{"compound": "Pt1 S1 Sb1", "space_group": "No. 198", "system": "at 2 GPa", "method": "MACE-MPA-0 (machine-learned potential)", "volume [Å³ per atom]": 20.0}
{"compound": "Ti4AlGa", "space_group": "Cmmm", "method": "PBEsol", "volume [Å³ per atom]": 16.0}
{"compound": "Be3 Hg2 Se3 Te2", "space_group": "No. 8", "system": "[010] axis strained uniaxially by +1%", "method": "r²SCAN", "volume [Å³ per atom]": 23.8}
{"compound": "Al3 Hf1 Pd4", "space_group": "No. 166", "system": "biaxial ε∥ = -3%, (0001) plane", "method": "r²SCAN", "volume [Å³ per atom]": 15.1}
{"compound": "TaNi6Cd", "space_group": "P4/mmm", "system": "-1% biaxial strain in the (001) plane", "method": "SevenNet-l3i5 (machine-learned potential)", "volume [Å³ per atom]": 12.5}
{"compound": "N3 Nb1 Sr2", "space_group": "No. 15", "method": "r²SCAN", "volume [Å³ per atom]": 17.7}
{"compound": "Cu2HgSnS3Se", "space_group": "Cm", "method": "vdW-DF2", "volume [Å³ per atom]": 25.2}
{"compound": "Cs1 I3 Ti1", "space_group": "No. 194", "system": "biaxial ε∥ = +1%, (10-10) plane", "method": "PBEsol", "volume [Å³ per atom]": 37.0}
{"compound": "Ag5 Al2", "space_group": "No. 139", "system": "at 7.5 GPa", "method": "r²SCAN", "volume [Å³ per atom]": 15.6}
{"compound": "tetragonal strontium molybdate", "system": "at 16 GPa", "method": "MACE-MPA-0 (machine-learned potential)", "volume [Å³ per atom]": 13.0, "measured": "SrMoO4 (I41/a) at ambient pressure: volume = 14.59 Å³/atom (diffraction)"}
{"compound": "KGaS2", "space_group": "I-42d", "method": "HSE06", "volume [Å³ per atom]": 25.4}
{"compound": "γ-magnesium hydride", "method": "r2SCAN+D4", "volume [Å³ per atom]": 9.7, "measured": "MgH2 (P42/mnm): volume = 10.27 Å³/atom (diffraction)"}
{"compound": "Cd3Be2Se4Te", "space_group": "R3m", "system": "+1% uniaxial strain along [0001]", "method": "PET-OMat-S (machine-learned potential)", "volume [Å³ per atom]": 25.9}
{"compound": "As1 Ge1 H1 K2", "space_group": "No. 11", "method": "r2SCAN+rVV10", "volume [Å³ per atom]": 25.2}
{"compound": "YLuMg2P2O2", "space_group": "P2/m", "method": "MACE-MPA-0+D3(BJ) (machine-learned potential)", "volume [Å³ per atom]": 16.7}
{"compound": "HfPd3", "space_group": "Pm-3m", "method": "HSE06", "volume [Å³ per atom]": 15.7, "measured": "HfPd3 (P63/mmc): volume = 15.57 Å³/atom (diffraction)"}